First-principles data

At the r2SCAN+U level, NaCe(SO4)2·H2O (space group P3_2, No. 145) shows a ΔH_f of -2.10 eV per atom.
At the HSE06 level, CoSbS (space group Pbca, No. 61) shows a theoretical minimum vertical gap between the valence and conduction bands of 1.34 eV and a theoretical E_gap with SO coupling of 1.32 eV. In the lab, it shows a band gap of 0.5 eV (pararammelsbergite type, thermal gap, from data above 600 K, resistivity vs temperature) and a band gap of 0.69 eV (polycrystal, Arrhenius slope of the intrinsic resistivity above 700 K).
According to r²SCAN, MgGaAlS4 (space group I-4) has a magnetization M of 0.00 μB per atom.
According to HSE06, Gd3SbO7 (space group Cmcm) has a theoretical energy gap of 4.63 eV.